Simulation summary

compound	space group	case	experiment	theory	calculated Eg (direct) [eV]
In3Ga2P2As3	R3m	(11-20) surface, 8.4 Å film	-	PBE	1.090
InCl	Cmcm	-	-	LDA	1.279
BeCdSSe	#160	-	-	PBE+D3(BJ)	1.965
rock-salt AgCl	-	(001) surface, 13.6 Å film	bulk AgCl (Fm-3m): smallest direct gap 5.15 eV	HSE03	3.699
WMoSe4	#12	freestanding sheet, 3 layers	bulk WMoSe4 (alloy, P63/mmc): smallest direct gap 1.56 eV (optical absorption at room temperature)	HSE06@PBE	1.701
rock-salt MgS	-	(001) surface, 7.8 Å film	-	r2SCAN	3.980
wurtzite BP	P63mc	(10-10) surface, 8.3 Å film	BP (F-43m): smallest direct gap 4.25 eV (film, photo- and electroreflectance)	HSE06@PBE	2.558
Bi2SeTe2	R3m	sheet, 2 layers	bulk Bi2SeTe2 (kawazulite, rhombohedral tetradymite-type, R-3m): band gap 0.3 eV (single crystal, 295 K, infrared reflectance with Kramers-Kronig analysis)	LDA	0.502
Hf2ZrS4Se2	#12	freestanding sheet, 2 layers	-	LDA (VWN)	0.802
GaAlN2	#156	(11-20) surface, 4.8 Å film	-	HSE06@PBE	2.698
MgTa2O6	P42/mnm	(100) surface, 4.7 Å film	bulk MgTa2O6 (P42/mnm): band gap 4.28 eV (absorption edge in optical transmission)	HSE06@PBE	5.404
PbO	P4/nmm	sheet, 2 layers	bulk PbO (P4/nmm): smallest direct gap 2.84 eV (300 K, optical absorption)	HSE06@PBE	3.166
W2Se3S	#8	freestanding sheet, 1 layer	-	HSE06@PBE	2.077
GeSe2	#43	-	GeSe2 (P21/c): band gap 2.5 eV (crystalline)	HSE06	2.586
InOBr	#59	freestanding sheet, 2 layers	-	HSE06@PBE	3.272
B1 YN	-	(001) surface, 12.3 Å film	bulk YN (Fm-3m): smallest direct gap 1.45 eV (powder, optical absorption edge)	HSE06@PBE	1.346